Simulation summary

At the DFT (r2SCAN) level, Ta4CO (P-3m1) shows a mass density of 15.21 g/cm³, an atomisation energy per atom of 7.90 eV per atom and a DOS at EF of 0.363 per eV per atom. According to DFT (LDA), HoCoNi2B2 (holmium cobalt nickel boride) (Cmmm) has a formation energy per atom of -0.59 eV per atom. According to r2SCAN+rVV10 with HSE06 band edges, a cubic NaCl (110)/cubic GaSb (110) heterostructure, fit 2 has a valence band discontinuity ΔEv (positive if higher in NaCl) of -3.96 eV and a conduction band discontinuity ΔEc (positive if higher in NaCl) of 2.12 eV. According to DFT (r2SCAN), 3C-silicon carbide has a volume of 10.3 Å^3/atom. Experimentally, it has a volume of 10.35 Å³/atom (diffraction). At the DFT-PBEsol level, Sc2InSbTe2 (P-4m2) shows an elastic shear modulus of 33 GPa and a Young's modulus (Y) of 85 GPa. At the r2SCAN+rVV10 level, I4/mcm Mo2B(101) on P42/mnm Ti2N(110) shows a W_sep of 4.53 J/m2, a shortest nearest-neighbour distance across the interface of 2.26 Å and a work function of Mo2B minus that of Ti2N of 0.702 eV. According to r2SCAN+rVV10 with HSE06 band edges, Fm-3m LiCl(100) on Fm-3m KF(100) has a valence band discontinuity ΔEv (positive if higher in LiCl) of 2.25 eV and a conduction band discontinuity ΔEc (positive if higher in LiCl) of 1.74 eV. At the r2SCAN+rVV10 level, tetragonal YPO4 (100)/cubic Si (111) shows a shortest nearest-neighbour distance across the interface of 1.85 Å. According to r2SCAN+rVV10, hexagonal Ti (0001)/layered LiNbO2 (0001) has a shortest nearest-neighbour distance across the interface of 3.14 Å and an interface dipole of 3.09 eV. At the r2SCAN+rVV10 level, orthorhombic Zr3AlN (001)/monoclinic ZrO2 (110) (remark: this method failed a lab check: work of separation) shows a W_sep of 2.10 J/m2. According to r2SCAN+rVV10, hexagonal TaB2 (0001)/cubic ThN (100) has a W_sep of 3.46 J/m2, a shortest nearest-neighbour distance across the interface of 2.74 Å and a work function of TaB2 minus that of ThN of 4.02 eV. At the r2SCAN+rVV10 level, cubic CoSi2 (111)/c-BN (110) (remark: this method failed a lab check: work of separation) shows a W_sep of 1.14 J/m2. At the DFT (r2SCAN) level, Sc3AlO2 (P63/mmc) shows a mass density of 3.82 g/cm³, a formation energy ΔEcp relative to the most competing phases of 119 meV per atom, an atomisation energy per atom of 5.78 eV per atom and a DOS at EF of 0.50 per eV per atom. At the r2SCAN+rVV10 level, cubic LiCl (100)/chalcopyrite CuBS2 (101) shows a W_sep of 0.355 J/m2, a shortest nearest-neighbour distance across the interface of 2.37 Å and an interface dipole of -1.43 eV. According to DFT (r2SCAN), Ti2Cr3Ge (P63/mmc) has a volume of 13.9 Å^3/atom. According to r2SCAN with HSE06 band edges, ZnS (001) contacted by Ti5Ge3 (remark: this method failed a lab check: a barrier's change between two contacts on one III–V crystal; this method failed a lab check: a barrier's change between two nitrides or other such compounds on Si or Ge) has a ΦBn of 1.52 eV and a ΦBp of 1.83 eV. At the r2SCAN+rVV10 level, monoclinic ZrS3 (001)/monoclinic ScTaO4 (110) shows a W_sep of 0.405 J/m2, a shortest nearest-neighbour distance across the interface of 3.09 Å and an interface dipole of -0.777 eV. According to r2SCAN+rVV10, cubic NaCl (100)/tetragonal PrOCl (001), fit 2 has a W_sep of 0.171 J/m2, a shortest nearest-neighbour distance across the interface of 3.29 Å and an interface dipole of -0.0431 eV. According to r2SCAN+rVV10 with HSE06 band edges, a tetragonal ZrO2 (001)/orthorhombic Sr2SnS4 (100) heterostructure, fit 2 has a valence band discontinuity ΔEv (positive if higher in ZrO2) of -2.08 eV and a conduction band discontinuity ΔEc (positive if higher in ZrO2) of 0.0293 eV. According to DFT (r2SCAN), the a-Al2O3/Pt interface (remark: a learned potential made the glass; this method failed a lab check: effective work function on HfO₂) has a WF_eff of 5.49 eV. At the r2SCAN+rVV10 level, tetragonal SnO2 (100)/rhombohedral Al2O3 (01-12), fit 2 shows a W_sep of 1.73 J/m2, a shortest nearest-neighbour distance across the interface of 1.83 Å and an interface dipole of 1.94 eV. At the r2SCAN+rVV10 with HSE06 band edges level, monolayer WS2 on Cd(10-10) (remark: this method failed a lab check: a barrier's change between two contacts, against spectra) shows a ΦBn of 0.496 eV and a ΦBp of 1.57 eV. According to r2SCAN+rVV10, without spin-orbit coupling, over all directions, tellurium trioxide (TeO3) (R32) has a conduction-band effective mass of 0.36 m_e. At the r2SCAN+rVV10 level, cubic BaF2 (110)/tetragonal AgAlS2 (101) shows a W_sep of 0.873 J/m2, a shortest nearest-neighbour distance across the interface of 1.71 Å and an interface dipole of -2.06 eV. According to HSE06+SOC, In0.4375Ga0.5625As0.1875P0.8125/In0.5625Ga0.4375As0.0625P0.9375 on GaAs(001) has a conduction band discontinuity ΔEc (positive if higher in In0.5625Ga0.4375As0.0625P0.9375) of -0.0275 eV, a valence band discontinuity ΔEv (positive if higher in In0.4375Ga0.5625As0.1875P0.8125) of 0.0534 eV, a computed band gap of In0.4375Ga0.5625As0.1875P0.8125 of 1.74 eV and a computed band gap of In0.5625Ga0.4375As0.0625P0.9375 of 1.77 eV. At the r2SCAN+rVV10 with HSE06 band edges level, P-31m Ta2N(10-10) on F-43m ZnS(110) (remark: this method failed a lab check: a barrier's change between two metals on one substrate) shows a ΦBn of 0.970 eV and a ΦBp of 2.43 eV. According to r2SCAN+rVV10 with HSE06 band edges, a cubic CaSe (100)/monoclinic ZrO2 (111) heterostructure has a valence band discontinuity ΔEv (positive if higher in CaSe) of 2.66 eV and a conduction band discontinuity ΔEc (positive if higher in CaSe) of 0.304 eV. According to HSE06+SOC, the In0.375Al0.625P0.9375Sb0.0625/ZnTe0.75S0.25 heterojunction, (110) orientation, at the in-plane lattice constant of In0.3125Ga0.6875As (remark: this method failed a lab check: barrier for electrons) has a conduction band discontinuity ΔEc (positive if higher in ZnTe0.75S0.25) of 0.188 eV. According to DFT (r2SCAN), Ta4Co5Si3 (tantalum cobalt silicide) (Amm2) has a formation energy per atom of -0.49 eV per atom. At the DFT (r2SCAN) level, intermetallic Mn4Co5Al (P4/mmm) shows a volume of 11.5 Å^3/atom. At the HSE06+SOC level, InAs/In0.5Ga0.5Sb on GaSb(001) shows a conduction band discontinuity ΔEc (positive if higher in In0.5Ga0.5Sb) of 0.793 eV, a valence band discontinuity ΔEv (positive if higher in InAs) of -0.728 eV, a computed band gap of InAs of 0.263 eV and a computed band gap of In0.5Ga0.5Sb of 0.328 eV. At the r2SCAN+rVV10 level, tetragonal Mo3B2 (110)/rock-salt MgO (100), fit 2 (remark: this method failed a lab check: work of separation) shows a W_sep of 1.28 J/m2.